Simulation summary

compound & symmetry & case & theory & remark & calculated band gap E$_{g}$ [eV] & measured \\
\hline
Ag$_{2}$MnZrSe$_{4}$ & Fmm2 & - & HISS & - & 2.79 & - \\
Rb$_{2}$SeI$_{6}$ & Fm-3m & - & LDA & - & 0.75 & - \\
NiAuBi3 & P21/m & +2.25% shear strain between [010] and [001] & HISS & - & 0.00 & - \\
Y$_{2}$Sc$_{2}$O & P4/mmm & - & HSE06 & - & 0.00 & - \\
Ti$_{2}$Mo & Cmcm & - & PBEsol+DMFT & - & 0.00 & - \\
Mg$_{2}$AsN$_{3}$ & Cmc2$_{1}$ & - & LDA & - & 2.83 & - \\
BeCd$_{2}$Zn$_{2}$Te$_{5}$ & Imm2 & - & r2SCANh & - & 2.20 & - \\
Sc$_{6}$CoIr$_{3}$Sn$_{2}$ & I4mm & - & PBEsol+DMFT & - & 0.00 & - \\
Mg3TaRh4 & R-3m & - & LDA & - & 0.00 & - \\
Ga$_{2}$PBi & I-42d & - & r²SCAN & doubtful: the gap is so narrow that the bands may be crossed or inverted & 0.13 & - \\
dimagnesium tricarbide & C2/m & - & MN15-L & - & 1.99 & - \\
Ba$_{2}$N$_{2}$H & C2/c & +2% biaxial strain in the (001) plane, other dimensions held & HSE06 & - & 0.00 & - \\
silver(I) perrhenate & I-4 & - & DD-r2SCANH & - & 6.16 & - \\
AgNa$_{2}$YCl$_{6}$ & R3 & on the lattice of KNa2YCl6 & LDA & - & 3.56 & - \\
CsAu$_{2}$PSe$_{4}$ & I222 & at 1.5 GPa & evGW0@r2SCAN & - & 2.57 & - \\
silver aluminium diselenide & P-4m2 & - & WC & - & 0.66 & AgAlSe2 (I-42d): band gap = 2.55 eV \\
In$_{2}$Te & R-3m & - & r²SCAN & - & 0.00 & - \\
Cr$_{6}$N & P-31m & on the lattice of Cr6O & BLYP & - & 0.00 & - \\
Hf$_{2}$TiZrN$_{4}$ & P2/m & - & HSE06 & - & 0.00 & - \\
ZnAg & I4$_{1}$/amd & - & LDA & - & 0.00 & ZnAg (phase not stated): band gap = 0 eV (metallic, no gap) \\
BeMg$_{3}$O$_{4}$ & I-42m & - & HSE06 & - & 5.63 & - \\
SnGe$_{3}$O$_{6}$ & R3 & at 0.5 GPa & SCAN0 & - & 4.79 & - \\
MgV4InN2 & P-6m2 & - & HSE06 & - & 0.00 & - \\
Cd$_{2}$SSe & R3m & - & HSEsol & - & 1.49 & - \\
rock salt strontium monoxide & - & +0.75% uniaxial strain along [001] & GGA-PBEsol & - & 3.19 & unstrained SrO (Fm-3m): band gap = 5.7 eV \\
Fe$_{2}$Co$_{3}$Sn & P-3m1 & on the lattice of Fe2Co3Ge & HSE06 & - & 0.00 & - \\
Ge$_{6}$SSe$_{4}$Te & P3m1 & - & HSE06 & - & 0.48 & - \\
LiScAuGa & F-43m & - & r2SCANh & - & 0.89 & - \\
Al$_{2}$BP$_{3}$ & P3m1 & - & GW (G0W0 from HSE06) & - & 2.06 & - \\
ScSbO$_{4}$ & Cmmm & -1% biaxial strain in the (010) plane & r²SCAN & - & 2.47 & - \\
germanium disulphide & P2$_{1}$/c & - & HSE06+D3(BJ) & - & 3.31 & GeS2 (phase not stated): band gap = 3.4 eV \\
In2Ga2AsP2Sb & P2 & +2% biaxial strain in the (100) plane, other dimensions held & HISS & - & 0.76 & - \\